The (010) face of lautite (CuAsS) (7.5 Å film) was studied in RPBE, where its vacuum work function equals 4.9 eV.

fcc Co(111) (18.3 Å film) was studied in DFT-PBE, where its vacuum work function equals 5.0 eV. Measurements on Co (fcc, Fm-3m) find a work function of 5 eV.

Within DFT-PBEsol, TiTe₂(001) in #227 (8.1 Å film) is found to have a vacuum work function of 5.0 eV. When TiTe2 (1T-CdI2 type, P-3m1) is measured, the work function is 5.5 eV ((001) face, very-low-energy electron diffraction).

Within r2SCAN+D3(BJ), Ag₃Sn(100) in #59 (4.7 Å film) is found to have a vacuum work function of 4.5 eV.

A nanosheet of MoPI in #186 (2 layers) was studied in DFT (r2SCAN) (remark: doubtful), where its vacuum work function equals 5.3 eV.

Within LAK, a neutral silicon antisite on the chromium site in a sheet of CrSiTe₃ (30-atom cell) is found to have a vacuum work function of 4.4 eV.

A nanosheet of Hf₃TaS₃Se₅ in #6 (1 layer) was studied in MS2, where its vacuum work function equals 5.2 eV.

The (001) surface of FeSb2 in Pnnm (4.7 Å film) was studied in DFT-PBEsol (remark: doubtful), where its vacuum work function equals 4.4 eV.

ZnPt(001) in #198 (4.9 Å film) was studied in DFT-PBEsol, where its vacuum work function equals 5.0 eV.

Within DFT-PBEsol, modified-fluorite RuO₂(001) (4.8 Å film) is found to have a vacuum work function of 5.2 eV. Measurements on RuO2 (P42/mnm) find a work function of 5 eV.

A sheet of CuSnO2 in P4mm (1 layer) was studied in PBE+D3 (remark: doubtful: the k-mesh, or the interpolation on it, may be too coarse), where its vacuum work function equals 5.1 eV.

A nanosheet of As₄P₃I₃ in #8 (4 layers) was studied in RPBE+D3 (remark: doubtful: the k-mesh, or the interpolation on it, may be too coarse), where its vacuum work function equals 5.1 eV.

A nanosheet of FeNiCl₄ in #12 (1 layer) was studied in rev-vdW-DF2, where its vacuum work function equals 5.9 eV.

A nanosheet of ordered Ta₀.₅Nb₀.₅SSe in #8 (1 layer) was studied in DFT-PBEsol, where its vacuum work function equals 5.8 eV.

Within optB88-vdW, the (100) surface of ZrTiSi2 in Pmn21 (5.6 Å film) is found to have a vacuum work function of 4.1 eV.

Cl substituting for Se (3-fold site) in a sheet of Bi3Se4 (1 in 16) was studied in DFT-PBE, where its vacuum work function equals 4.6 eV.

Within PBE+D3(BJ), a nanosheet of TiOCl in #59 (1 layer) is found to have a vacuum work function of 5.1 eV.

Within DFT-PBEsol, NaCl-type SnSb(001) (6.1 Å film) is found to have a vacuum work function of 4.5 eV.

The (001) face of VO₂(R) (5.6 Å film) was studied in vdW-DF, where its vacuum work function equals 4.9 eV. Experiment gives VO2 (P21/c) a work function of 4.81 eV.

Au₃AgIn(112̄0) in #156 (4.6 Å film) was studied in DFT (LDA), where its vacuum work function equals 5.0 eV.

Pt₂Al₃(0001) in #164 (5.2 Å film) was studied in DFT-PBEsol, where its vacuum work function equals 4.5 eV.

HfSiSe(100) in #129 (8.9 Å film) was studied in revPBE, where its vacuum work function equals 4.6 eV.

Co₃Cu(111) in #221 (8.2 Å film) was studied in DFT-PBEsol, where its vacuum work function equals 5.1 eV.

AgFeAs(001) in #129 (6.0 Å film) was studied in DFT-PBEsol (remark: doubtful), where its vacuum work function equals 3.6 eV.

The (0001) surface of Mg in R-3m (13.1 Å film) was studied in DFT (LDA), where its vacuum work function equals 3.4 eV. As measured, Mg (hcp, P63/mmc) has a work function of 3.86 eV ((0001) face).

Within DFT (r2SCAN), ZnSnBi₂(112̄0) in #160 (6.9 Å film) is found to have a vacuum work function of 4.6 eV.

Within DFT (LDA), ordered Sn₀.₅Ge₀.₅(112̄0) in #194 (6.2 Å film) is found to have a vacuum work function of 4.5 eV.

Within DFT-PBE, the (001) surface of LiAg in I41/amd (6.0 Å film) is found to have a vacuum work function of 3.3 eV.

A sheet of Sn2Si2S2Te5Se was studied in DFT-PBE (remark: doubtful), where its vacuum work function equals 5.0 eV.

Within PW91, the (10-10) surface of hcp Pd in P63/mmc (4.7 Å film) is found to have a vacuum work function of 5.3 eV. In experiments on Pd (fcc, Fm-3m), the work function is 4.97 eV (photoelectric).

Within DFT-PBE, an antimony-on-molybdenum substitution in a sheet of ordered W₀.₅Mo₀.₅Te₂ (1 in 6) is found to have a vacuum work function of 4.6 eV.

Within DFT-PBEsol, antifluorite Rh₂P(111) (19.0 Å film) is found to have a vacuum work function of 4.7 eV.